Sr2AuBiO6 (space group C2/m), neutral Bi interstitial, 50-atom cell
functional: r2SCAN+D3(BJ)-ATM
calculated largest spacing between adjacent energy levels near the Fermi level: 1.088 eV
calculated E$_{gap}$ (HOMO-LUMO): 0.331 eV

GaAl6As7 (space group I-4m2), neutral Al-on-As antisite (site 1 of 4), 28-atom cell
functional: hybrid DFT (HSE06)
remark: doubtful: the moment doesn't fit the electron count, so bands are partly filled on this k-mesh
calculated largest spacing between adjacent energy levels near the Fermi level: 0.545 eV
calculated E$_{gap}$ (HOMO-LUMO): 0.000 eV
net spin magnetic moment per cell: 1 Bohr magnetons
highest spin magnetic moment among all atomic sites: 0.180 Bohr magnetons

Li$_{4}$MoO$_{5}$ (space group P$\bar{1}$), Se$_{\mathrm{O}}$ defect (site 1 of 5), site fraction 1/20
functional: mBEEF
calculated largest spacing between adjacent energy levels near the Fermi level: 1.978 eV
calculated E$_{gap}$ (HOMO-LUMO): 1.978 eV

ordered Ga$_{0.25}$Al$_{0.75}$Sb (space group Cc), neutral V$_{\mathrm{Al}}$ defect (site 3 of 3), supercell of 32 atoms
functional: optB86b-vdW
calculated largest spacing between adjacent energy levels near the Fermi level: 0.702 eV
calculated E$_{gap}$ (HOMO-LUMO): 0.000 eV

chalcopyrite CuGaS2 (space group I-42d), Cd substituting for Ga, 1 in 8
functional: hybrid DFT (HSE06)
remark: doubtful: a missing or small moment may come from starting with too little spin, or none
calculated largest spacing between adjacent energy levels near the Fermi level: 2.100 eV
calculated E$_{gap}$ (HOMO-LUMO): 0.000 eV
experimental value: undoped CuGaS2 (I-42d): band gap 2.5 eV (10 K, free-exciton photoluminescence)

ordered PbZr$_{0.5}$Ti$_{0.5}$O$_{3}$ (space group Cm)
functional: GW (G0W0@r2SCAN)
calculated largest spacing between adjacent energy levels near the Fermi level: 3.847 eV
calculated E$_{gap}$ (HOMO-LUMO): 3.847 eV

Pb2HfTiO6 (space group Cm)
functional: PBEsol0
calculated largest spacing between adjacent energy levels near the Fermi level: 4.437 eV
calculated E$_{gap}$ (HOMO-LUMO): 4.437 eV

monoclinic Sc$_{2}$O$_{3}$, Cu$_{\mathrm{Sc}}$ defect (site 2 of 3), site fraction 1/12
functional: hybrid DFT (HSE06)
calculated largest spacing between adjacent energy levels near the Fermi level: 2.689 eV
calculated E$_{gap}$ (HOMO-LUMO): 2.484 eV
experimental value: undoped Sc2O3 (Ia-3): band gap 5.7 eV

Sr2MoO5 (space group C2/m), Cr substituting for Mo, 1 in 4
functional: SCAN
calculated largest spacing between adjacent energy levels near the Fermi level: 1.526 eV
calculated E$_{gap}$ (HOMO-LUMO): 1.526 eV

Cu$_{3}$Ga$_{3}$Se$_{2}$Te$_{4}$ (space group Cc), neutral Te$_{\mathrm{Se}}$ defect (site 2 of 2), supercell of 24 atoms
functional: DFT (r2SCAN)
calculated largest spacing between adjacent energy levels near the Fermi level: 0.610 eV
calculated E$_{gap}$ (HOMO-LUMO): 0.610 eV

ordered Sn$_{0.2}$Si$_{0.8}$C (space group Cm), N$_{\mathrm{C}}$ defect (site 2 of 5), site fraction 1/15
functional: DFT (PBEsol)
calculated largest spacing between adjacent energy levels near the Fermi level: 0.798 eV
calculated E$_{gap}$ (HOMO-LUMO): 0.000 eV

chalcopyrite CuInS$_{2}$, C$_{\mathrm{S}}$ defect, site fraction 1/16
functional: hybrid DFT (HSE06)
calculated largest spacing between adjacent energy levels near the Fermi level: 0.657 eV
calculated E$_{gap}$ (HOMO-LUMO): 0.375 eV
experimental value: undoped CuInS2 (chalcopyrite, I-42d): band gap 1.55 eV

ordered MoS$_{0.5}$Se$_{0.5}$Te, two-dimensional (2D) nanosheet
functional: hybrid DFT (HSE06)
calculated largest spacing between adjacent energy levels near the Fermi level: 1.782 eV
calculated E$_{gap}$ (HOMO-LUMO): 1.782 eV

Cd$_{3}$Zn$_{4}$SSe$_{6}$ (space group Cm), Sb$_{\mathrm{Zn}}$ defect (site 3 of 4), site fraction 1/12
functional: SOGGA
calculated largest spacing between adjacent energy levels near the Fermi level: 0.798 eV
calculated E$_{gap}$ (HOMO-LUMO): 0.000 eV

ordered BeSe$_{0.5}$Te$_{0.5}$ (space group I$\bar{4}$2d), I$_{\mathrm{Te}}$ defect, site fraction 1/16
functional: DFT (r2SCAN)
calculated largest spacing between adjacent energy levels near the Fermi level: 2.484 eV
calculated E$_{gap}$ (HOMO-LUMO): 0.000 eV

SiO$_{2}$ (space group P1), Nb$_{\mathrm{Si}}$ defect (site 2 of 4), 25% Nb substitution
functional: WC
calculated largest spacing between adjacent energy levels near the Fermi level: 3.433 eV
calculated E$_{gap}$ (HOMO-LUMO): 1.108 eV
experimental value: undoped SiO2 (phase not stated): band gap 9.0 eV (indirect)